Calculated properties

compound; space group; system; functional; remark; result; lab value
Al2TaNbO8; P2; -; DFT (PBEsol); -; calculated smallest direct gap 3.581 eV; -
NbSe2; -; sheet, +1.5% biaxial strain in its plane; DFT (LDA); -; "density of states within about 0.2 eV of the Fermi level 0.881 states/eV per atom; energy relative to the unstrained cell 5.178 meV/atom; mean in-plane stress, positive in tension 1.863 N/m"; -
BiCl3; C2/m; -; HSE06@PBE; -; calculated smallest direct gap 4.079 eV; -
Ba2RuTaO6; P4/mmm; +3.6% biaxial strain in the (001) plane, other dimensions held; DFT (PBEsol); -; "density of states within about 0.2 eV of the Fermi level 0.304 states/eV per atom; spin polarisation near the Fermi level -39.56 %; largest spin moment on one atom 0.946 μB; energy relative to the unstrained cell 41.94 meV/atom; mean in-plane stress, positive in tension 13.14 GPa"; -
HfZrTiSe6; -; 2D slab; hybrid DFT (HSE06); -; electron affinity 4.98 eV; -
Li3SrAlTe4; P-43m; -; DFT (r2SCAN); -; hole mass (harmonic mean over directions) 0.840 m_e; -
GaB2N3; Imm2; +1.6% biaxial strain in the (001) plane; rSCAN; -; calculated band gap 3.46 eV; -
2H-CuInO2; -; +3.6% biaxial strain in the (0001) plane, other dimensions held; DFT (PBE); -; "mean distance to the nearest neighbour 1.965 Å; shortest distance from Cu to its first shell of neighbours 1.864 Å; longest distance from Cu to its first shell of neighbours 1.864 Å"; -
Ca3VO4; Pm-3m; -; LDA+U; -; mean electron mass 0.92 m_e; -
Au8O3S; P-42m; -; DFT (PBEsol); -; "density 12.36 g/cm³; mean distance to the nearest neighbour 2.054 Å; lattice constant a 4.771 Å; lattice constant c 9.778 Å; mean distance from the Au site to its first shell of neighbours 2.039 Å"; -
B1 InN; -; -; DFT (LDA); -; volume 12.2 Å³/atom; InN (P63mc): volume = 15.39 Å³/atom (diffraction)
TiTaSi4; Amm2; -; DFT (PBEsol); -; longest distance from Ta to its first shell of neighbours 2.921 Å; -
Zr3MnFe8; R3m; -; DFT (PBE); -; net moment 1.39 μB/atom; -
InGaO3; R32; -2.25% biaxial strain in the (0001) plane; DFT (PBE); -; "lattice constant a 5.224 Å; lattice constant c 14.41 Å; density 6.801 g/cm³; mean distance to the nearest neighbour 2.038 Å; shortest distance from O to its first shell of neighbours 1.984 Å; longest distance from O to its first shell of neighbours 2.093 Å"; -
α-MgH2; P4_2/mnm; at 8 GPa; DFT (r2SCAN); -; hole mass (harmonic mean over directions) 1.001 m_e; -
CdSn3O4; -; 2D slab, +1% uniaxial strain in its plane, at right angles to a shortest lattice vector; HSE06@PBE; -; calculated band gap 2.64 eV; -
LaYO3; P3m1; -1.2% biaxial strain in the (0001) plane; HSE06@PBE; -; calculated smallest direct gap 6.309 eV; -
AgCuHgI4; P222; +0.8% biaxial strain in the (100) plane; GFN1-xTB (tight binding); without LO-TO splitting; top optical phonon 177 cm-1; -
CdSnSeTe; P3m1; on the lattice of CdZnSeTe; DFT (PBE); -; "mean distance to the nearest neighbour 2.593 Å; mean distance from the Sn site to its 4 nearest neighbours 2.717 Å"; -
VO2; Fm-3m; -; PW91; -; net moment 0.33 μB/atom; -
In5GaBi6; P-4m2; +1.5% biaxial strain in the (100) plane, other dimensions held; DFT (PBEsol); -; "mean distance to the nearest neighbour 3.086 Å; shortest distance from Ga to its first shell of neighbours 3.039 Å; longest distance from Ga to its first shell of neighbours 3.059 Å"; -
LaRhAs; I4_1md; +3% uniaxial strain along [110], other dimensions held; DFT (r2SCAN); -; "mean distance to the nearest neighbour 2.717 Å; shortest distance from La to its first shell of neighbours 3.200 Å; longest distance from La to its first shell of neighbours 3.326 Å"; -
2H-MoTe2; P63/mmc; +1.5% biaxial strain in the (0001) plane, other dimensions held; optB88-vdW; -; mean electron mass 0.81 m_e; -
Zr4O7Se; Pmm2; -; MACE-MPA-0 (machine-learned potential); without LO-TO splitting; top optical phonon 609 cm-1; -
wurtzite ZnO; P63mc; +0.75% uniaxial strain along [11-20]; DFT (PBEsol); -; mean transverse strain -0.279 %; -
Mg2Zn3Te5; R3m; -; DFT (PBEsol); -; "density 4.890 g/cm³; mean distance to the nearest neighbour 2.666 Å; lattice constant a 4.373 Å; lattice constant c 54.31 Å; mean distance from the Te site to its 4 nearest neighbours 2.692 Å"; -
Ge5SSeTe3; I4mm; -; hybrid DFT (HSE06); -; calculated smallest direct gap 0.683 eV; -
HfSn3O8; Pmmm; -; DFT (r2SCAN); -; mean electron mass 0.28 m_e; -
Zr3N2O3; Cmc2_1; -1% biaxial strain in the (100) plane; DFT (PBEsol); -; "longest distance from O to its first shell of neighbours 2.327 Å; strain normal to the (100) plane 0.957 %"; -
Be3CdO4; Pm; -1.5% biaxial strain in the (001) plane; CHGNet 0.3.0 (machine-learned potential); -; "energy relative to the unstrained cell 3.118 meV/atom; mean in-plane stress, positive in tension -3.635 GPa"; -
NaMgHBr2; Pmmm; at 2 GPa; DFT (PBEsol); -; "lattice constant a 3.645 Å; lattice constant b 3.683 Å; lattice constant c 7.322 Å; density 3.516 g/cm³; mean distance to the nearest neighbour 2.426 Å; shortest distance from H to its first shell of neighbours 1.822 Å"; -
PbGe3; R3m; -; PET-OMAD-S (machine-learned potential); without LO-TO splitting; top optical phonon 246 cm-1; -